According to r2SCAN+D3(BJ), monoclinic AsSe$_{2}$ (C2/m) has a m$_{e}$* of 0.31 mₑ.
According to r²SCAN, Ag substituting for In in La2InBi5 (Cmmm) (1 in 4) has a DOS within ~0.4 eV of E$_{F}$ of 0.577 states/eV per atom.
At the v2-sregTM level, the (010) surface of Pt4NiGa (Cmmm) (11.1 Å film) shows a magnetic moment of 0.24 μB per atom.
At the r²SCAN level, a (0 1 0)-oriented monoclinic CuInSTe surface (Cc) (12.4-Å-thick slab) shows a VBM depth below vacuum of 5.01 eV.
At the r²SCAN level, vanadium replacing Ti in tetragonal ordered Zr$_{0.5}$Ti$_{0.5}$Fe (P4/mmm) (sublattice concentration 1/8) shows a substitution energy of 0.95 eV.
According to PBEsol, a (1 0 0)-oriented tetragonal C$_{4}$MoTi$_{3}$ surface (I4/mmm) (10.7-Å-thick slab) has a surface energy of 1.69 J/m².
According to HSE06, a (10$\bar{1}$0) thin film of Ga$_{2}$LaPd$_{2}$Sc (thickness ≈ 12 Å, In substituted for the outermost Ga) has a computed bandgap energy of 0.00 eV.
According to MACE-MPA-0+D3(BJ) (machine-learned potential), Lu4S5O3 (Cm) has a volume of 18.5 Å³/atom.
At the r²SCAN level, cubic FePd$_{7}$ (Fm$\bar{3}$m) shows a length of lattice vector a of 7.775 Å.
According to r²SCAN, trigonal BaNb$_{2}$O$_{8}$Zr (P$\bar{3}$m1) has a m$_{h}$* (harmonic average over directions) of 2.876 mₑ.
According to HSE03, a (10$\bar{1}$1)-oriented trigonal Al$_{2}$Mg$_{3}$Pd$_{4}$ surface (P$\bar{3}$m1) (10.3-Å-thick slab) (remark: doubtful: it includes the strain energy of another functional's geometry) has a surface energy of 1.47 J/m².
At the PBEsol level, a (1 0 0)-oriented tetragonal Cu$_{2}$Sc$_{2}$Sn surface (P4/mbm) (10.6-Å-thick slab) shows a surface energy of 1.59 J/m².
At the PBEsol+DMFT level, vanadium replacing Al in chalcopyrite AgAlS$_{2}$ (sublattice concentration 1/8) shows a largest screened d-shell local moment in the paramagnetic phase of 2.021 μB and a max. d-shell μ$_{inst}$ of 2.312 μB.
According to PBEsol, a (1 1 0)-oriented tetragonal ordered Sc$_{0.5}$In$_{0.25}$Al$_{0.25}$N surface (P4/mmm) (11.1-Å-thick slab) has a VBM depth below vacuum of 3.94 eV.
According to optB88-vdW, a (0 1 0)-oriented monoclinic AsB$_{4}$P$_{2}$Sb surface (Cm) (8.4-Å-thick slab) has a VBM depth below vacuum of 5.44 eV.
At the r2SCAN0 level, černýite (CdCu$_{2}$S$_{4}$Sn) (remark: doubtful) shows a computed largest spacing between adjacent energy levels near the Fermi level of 1.913 eV. As measured, it has a band gap of 1.29 eV (stannite, direct).
At the SCAN+rVV10 level, the (001) surface of SrCa3Rh (P-1) (7.0 Å film) shows a DOS within ~0.2 eV of E$_{F}$ of 0.720 states/eV per atom.
At the r²SCAN level, the (010) surface of Sc2Te3 (P21/m) (6.1 Å film) shows an electron affinity (EA) of 4.41 eV.
According to HISS, tetragonal AsCaLi (P4/nmm) has a computed lowest direct band-gap energy E$_{dir}$ of 2.138 eV.
At the HISS level, a (10$\bar{1}$1)-oriented rhombohedral Ag$_{4}$Se$_{5}$Sn$_{2}$ surface (R$\bar{3}$m) (7.2-Å-thick slab) shows a DOS within ~0.2 eV of E$_{F}$ of 0.393 states/eV per atom.
According to PBEsol+U, a (010) film of MgHgS2 (about 9 Å thick (on the ordered crystal's own axes), with Pb for the outermost Hg) has a VBM depth below vacuum of 6.34 eV.
At the BEEF-vdW level, a (1 1 0)-oriented tetragonal Pt$_{3}$V$_{2}$Zn surface (P4/mmm) (7.7-Å-thick slab) shows a DOS within ~0.2 eV of E$_{F}$ of 1.042 states/eV per atom.
According to HSE06, a (0 1 0)-oriented monoclinic Pb$_{3}$Se$_{4}$Sn surface (C2/m) (10.7-Å-thick slab) has an electron affinity (EA) of 4.25 eV.
According to PBEsol, Ir replacing Nb ($\mathrm{Ir_{Nb}}$) in orthorhombic NbO$_{5}$V (Pnma) (sublattice concentration 1/4) has a substitution energy of 7.65 eV.
At the HISS level, a (0 1 0)-oriented monoclinic HfIn$_{2}$O$_{7}$Si surface (Cm) (13.2-Å-thick slab) (remark: doubtful: it includes the strain energy of another functional's geometry) shows a surface energy of 1.14 J/m².
According to PBEsol, tetragonal Ni$_{2}$P$_{2}$Sr (I4/mmm) has a bulk modulus K of 65 GPa.
According to PBEsol, the (001) surface of LiLaGe2 (Pnma) (10.8 Å film) has a workfunction of 3.48 eV.
At the PET-MAD-S 1.6 (machine-learned potential) level, tetragonal BHf$_{4}$N$_{4}$Zr (I4/m) shows an E$_{f}$ of -1.73 eV per atom.
According to PET-MAD-S 1.6 (machine-learned potential), a (1 0 0)-oriented tetragonal At$_{2}$Cl$_{2}$Cs$_{2}$Sn surface (I4/mmm) (5.6-Å-thick slab) has a surface energy of 0.13 J/m².
At the PBEsol+DMFT level, a neutral As-on-Co antisite in CoNiAs (Pnma) (24-atom cell) shows a largest screened d-shell local moment in the paramagnetic phase of 0.203 μB and a max. d-shell μ$_{inst}$ of 1.401 μB.
At the HSE06 level, Zn substituting for Ge in chalcopyrite CdGeP2 (I-42d) (1 in 8) shows a computed largest spacing between adjacent energy levels near the Fermi level of 1.633 eV and a computed energy gap between occupied and unoccupied states of 0.000 eV. Experimentally, undoped CdGeP2 (I-42d) has a band gap of 1.8 eV.
At the r2SCAN+rVV10 level, Ga replacing Co (GaCo) in tetragonal Co$_{2}$HfSi$_{2}$ (I4/mmm) (sublattice concentration 1/10) shows a substitution energy of 1.84 eV.